DFT results

| Crystal | Symmetry | Method | Volume [Å^3/atom] | expt. |
|---|---|---|---|---|
| ordered Sc₀.₅Al₀.₅N | I4₁/amd, tetragonal | PET-OMat-S (machine-learned potential) | 10.1 | - |
| titanium oxide (TiO₂) | P6₂22, hexagonal | MACE-MPA-0 (machine-learned potential) | 20.2 | TiO2 (P42/mnm): volume 10.41 Å³/atom (diffraction) |
| Sc2AlN3 | P-3m1 | GGA-PBEsol | 10.2 | - |
| MgZrNi2In | Cmmm | GGA-PBEsol | 16.4 | - |